Calculated properties

According to r2SCAN+rVV10, BeSr2Sb2 in P42/mcm, #132 has a shear elastic modulus of 27 GPa and a modulus of elasticity of 67 GPa. According to r2SCAN+rVV10, AlInS3 in Cmc21, #36 has a total magnetic moment per atom of 0.0 μ_B/atom. According to r2SCAN meta-GGA, Pd3Zr25Ge12 in P-31m, #162 has a total magnetic moment per atom of 0.0 μ_B/atom. According to r2SCAN meta-GGA, a (20-1)-oriented Zr4Sc3N8 surface in C2/m, #12 has a surface energy γ of 1.3 J/m2. At the r2SCAN+rVV10 level, β-disilver telluride in P21/c, #14 shows a mean atomic volume of 23 Å3/atom. As measured, it has a volume of 22.61 Å³/atom (diffraction). At the r2SCAN meta-GGA level, ZrSc2NaO2N2 in R-3m, #166 (without spin polarization) shows a mean atomic volume of 12 Å3/atom. According to r2SCAN meta-GGA, the (010) surface of Ca3Y2GeS4 in C2/m has a surface energy γ of 0.6 J/m2. At the r2SCAN meta-GGA level, W9Re2N18 in P-62m (rich: N) shows a surface energy γ of the lowest-energy face in its most stable termination at the nitrogen-rich limit of 1.49 J/m2 and a Φ (lowest-energy face, lowest-energy termination, N-rich limit) of 6.95 eV. At the HSE06 hybrid DFT level, Mg2Li2SiTeS4 in Imm2, #44 shows a calculated Eg of 2.7 eV. At the r2SCAN+rVV10 level, a (001)-oriented InY3Se5 surface in P2/m, #10 shows a surface energy γ of 0.1 J/m2. According to r2SCAN meta-GGA, Hf5Ca3C5O3 in P4/nmm, #129 has a ρ_calc of 9.00 g/cm^3, an energy relative to competing phases of 39 meV per atom, a cohesive energy of 7.14 eV/atom and a DOS at the Fermi level of 0.07 per eV per atom. According to r2SCAN+rVV10, NiMgTe in F-43m, #216 has a bulk elastic modulus of 91 GPa. At the r2SCANh level, Ta3AuY12O28 in P2, #3 shows a calculated Eg of 2.6 eV. According to r2SCAN meta-GGA, a neutral oxygen vacancy in corundum-type indium sesquioxide (at the O-rich extreme) has a formation enthalpy of 4.2 eV. According to r2SCAN meta-GGA, AlFe2B4 in Immm, #71 has a mean atomic volume of 8 Å3/atom. At the r2SCANh level, TlMg24Cd7PS31 in R3m shows a mean atomic volume of 23 Å3/atom. At the r2SCAN meta-GGA level, AuBi5Ag6Cs12Cl36 in C2/m, #12 shows a mh* along the heaviest direction of 1.28 m_e, a separation ΔE between the top valence band and the next lower band at the hole band edge of 0.57 eV, a minimum splitting between the top two valence bands near the VBM of 0.39 eV and an abs(Ev↑ − Ev↓) of 0.00 eV. At the r2SCAN+rVV10 level, In4Ni3Cs in R-3m, #166 shows a mean atomic volume of 23 Å3/atom. According to r2SCAN, from the Fermi surface, L21 Co2MnTi has an average Drude plasma frequency of 3.72 eV. At the RPBE level, a (12-31)-oriented Ni9Fe3Mg2P7 surface in P-6, #174 shows a RPBE molecular adsorption energy of CO of -1.82 eV. At the r2SCAN meta-GGA level, YCu3V4O12 in Im-3 (remark: the crystal is unstable) shows an O2 release energy of 1.74 eV per molecule. According to r2SCAN meta-GGA, AlMgNaB14C6N8 in P3, #143 has a ρ_calc of 2.33 g/cm^3 and a cohesive energy of 6.37 eV/atom. According to DD-r2SCANH with spin-orbit coupling, MoHf3Te3O2F16 in C2, #5 has a calculated Eg of 3.8 eV. At the r2SCAN+D4 level, Ti3SeS in P4/nmm shows a ρ_calc of 4.80 g/cm^3 and a DOS at the Fermi level of 0.346 per eV per atom. At the r2SCAN meta-GGA level, CsBaBi2Nb3O12 in Cm shows a bulk elastic modulus of 76 GPa. According to r2SCAN meta-GGA, B2 FeRh in Pm-3m has a calculated Eg of 0.0 eV. According to r2SCAN+rVV10, V6CsSb6 in C2/m, #12 has a calculated Eg of 0.0 eV. According to r2SCANh, Sn2Zn7Na2As8 in P-4m2, #115 has a calculated Eg of 0.6 eV. At the r2SCAN meta-GGA level, B2 rhodium aluminide (elements: metals) shows an E_form of the lowest-energy stoichiometric antisite pair of 4.33 eV. At the HSE06 hybrid DFT level, MoCd3N4 in I-42m, #121 shows a calculated smallest valence-to-conduction band separation at the same k-point of 2.81 eV and a calculated Eg^SOC of 2.19 eV. According to HSE06 hybrid DFT, In2MgSe2S2 in R-3m, #166 has a calculated smallest valence-to-conduction band separation at the same k-point of 2.14 eV. According to r2SCAN+U, a (11-2)-oriented AlMnSm2O6 surface in P21/c, #14 (on: anion) has an E_ads(H) on an anion of -0.68 eV.